DFT results

When gallium indium oxide (GaInO₃) [C2/m] is calculated with DFT (LDA), the cell volume per atom is 11.4 Å³/atom. Experiment gives GaInO3 (P63/mmc) a volume of 11.42 Å³/atom (diffraction). We ran DFT (r2SCAN) on a sheet of TaSnSe4 and found that its work function is 5.30 eV. When titanium tungsten oxide (TiWO₅) [Pm] (-1% biaxial strain in the (001) plane) is calculated with DFT (r2SCAN), the effective mass of electrons is 0.71 m_0. We ran DFT (PBEsol) on aluminum gallium nitride (AlGaN₂) [P3m1] and found that its effective mass of electrons is 0.22 m_0. We ran DFT (PBE) on Cd₂Hg₂SeTe₃ [Pmm2] and found that its enthalpy of formation is -0.32 eV/atom. We ran PET-OMat-S (machine-learned potential) on zinc-blende ZnSe [F4̄3m] (+0.5% biaxial strain in the (001) plane) and found that its cell volume per atom is 23.7 Å³/atom. As measured, unstrained ZnSe (F-43m) has a volume of 22.55 Å³/atom (diffraction). We ran DFT (r2SCAN) on AlB2-type ScB2 [P6/mmm] and found that its θD from elastic constants is 1124 K. Measurements on it find a Debye temperature of 790 K (calorimetric). When PbSi₄Ge₅ [Imm2] is calculated with DFT (PBE), the cell volume per atom is 24.5 Å³/atom. We ran DFT (r2SCAN) on Ag₂Nb₃S₆Te [Amm2] (+3% biaxial strain in the (001) plane, other dimensions held) and found that its avg. NN distance rNN is 2.536 angstrom, its minimum distance from Ag to its nearest neighbors is 2.691 angstrom and its longest Ag–neighbour distance in the first coordination sphere is 2.691 angstrom. We ran PBE0@PBE on a 2D slab of lead oxide (PbO) and found that its conduction band minimum below the vacuum level is 1.54 eV. We ran DFT (LDA) on a 2D slab of cadmium tin oxide (CdSnO₂) (on the lattice of PbSnO2) and found that its conduction band minimum below the vacuum level is 3.53 eV. When CdZn₅S₃Se₃ [Cm] (+1.5% biaxial strain in the (100) plane) is calculated with PW91, the effective mass of electrons is 0.14 m_0. We ran WC on the Fe-Co-Ni compound Fe₂CoNi₅ [Pmmm] (-1.6% biaxial strain in the (100) plane) and found that its mean density of states in a window of roughly ±0.2 eV centred on EF is 0.642 states/eV per atom, its spin polarization near EF is -55.49 % and its max. atomic spin moment ms is 2.729 μ_B. We ran DFT (r2SCAN) on lead zirconium tin oxide (Pb₂ZrSnO₆) [Pmm2] and found that its cell volume per atom is 14.2 Å³/atom. We ran MACE-MPA-0 (machine-learned potential) on 51R-SiC [R3m] (+1.5% uniaxial strain along [0001]) and found that its E_strain is 3.799 meV per atom and its σ_uniaxial (tensile > 0) is 7.603 GPa. When wurtzite AlP (on the lattice of GaP) is calculated with PBE0@PBE, the theoretical minimum direct energy gap is 3.846 eV. When unstrained AlP (F-43m) is measured, the smallest direct gap is 3.6 eV (298 K, at zone centre). We ran DFT (PBEsol) on strontium hafnium lead oxide (Sr₂HfPbO₆) [P4/mmm] and found that its effective mass of electrons is 0.22 m_0. We ran DFT (PBE) on yttrium scandium indium nitride (YScIn₂N₄) [Pmmm] (Pmm2 order with 62% unlike pairs) and found that its cell volume per atom is 13.2 Å³/atom. When cobalt nickel silicide (CoNi₄Si₁₀) [I4/mmm] (-3% uniaxial strain along [100], other dimensions held) is calculated with DFT (PBEsol), the theoretical band-gap energy is 0.00 eV. When HT-LiCoO₂ (-1.5% biaxial strain in the (11-20) plane) is calculated with AM05 (remark: doubtful), the directional harmonic mean hole mass ⟨1/mh*⟩⁻¹ is 4.036 m_0. When gallium tantalum carbide (GaTaC₂) [P6₃mc] (on the lattice of GaVC2) is calculated with PBE0, the theoretical minimum direct energy gap is 2.506 eV. We ran HSE06@PBE on Ge3Sn3N8 [P-6] (at 10 GPa) and found that its theoretical minimum direct energy gap is 2.133 eV. When Cu6TaNbTe8 [P-42m] (-0.8% biaxial strain in the (110) plane) is calculated with DFT (PBEsol), the cell volume per atom is 24.9 Å³/atom. We ran PET-MAD-S 1.6 (machine-learned potential) on B3As2Sb [Cc] and found that its energy relative to the ordered Imm2 structure is -1.114 meV per atom. We ran PET-OMat-S+D3(BJ) (machine-learned potential) on In₃NO₃ [R3̄m] and found that its cell volume per atom is 14.0 Å³/atom. When WMoS₂Se₂ [P6̄m2] is calculated with PBE+D3(BJ), the bulk modulus K is 61 GPa. When In₂GaNSb₂ [P3m1] is calculated with PET-OMat-S (machine-learned potential), the bulk modulus K is 46 GPa. We ran DFT (PBE) on zinc-blende ZnTe (-0.8% uniaxial strain along [001]) and found that its theoretical minimum direct energy gap is 1.056 eV. Measurements on unstrained ZnTe (zincblende, F-43m) find a band gap of 2.28 eV (300 K). When ZrTiGe₂Si₂ [P2] (-1% biaxial strain in the (001) plane) is calculated with DFT (r2SCAN), the a-axis length is 4.997 angstrom, the cell parameter along the b axis is 8.570 angstrom, the unit-cell parameter c is 5.113 angstrom, the theoretical density is 5.916 g/cc, the avg. NN distance rNN is 2.640 angstrom and the minimum distance from Zr to its nearest neighbors is 2.674 angstrom. When scandium indium nitride (Sc₅InN₆) [Cmmm] is calculated with DFT (PBE) (remark: doubtful), the directional harmonic mean hole mass ⟨1/mh*⟩⁻¹ is 0.338 m_0. We ran hybrid DFT (HSE06) on a 2D slab of Sb₄S₃SeTe₂ (+4% uniaxial strain along a shortest lattice vector, other dimensions held) (remark: doubtful) and found that its ionisation energy is 5.65 eV. We ran DFT (PBEsol) on Ga₂AlNP₂ [Imm2] and found that its cell volume per atom is 16.6 Å³/atom.